Er2Cu(SO4)2(TeO3)2 (P-1): theory against experiment

Volume. Calculations give 13.09 Å³/atom with r2SCAN meta-GGA and 13.11 Å³/atom with r2SCAN+U. In the lab it is 13.23 Å³/atom (298 K, diffraction).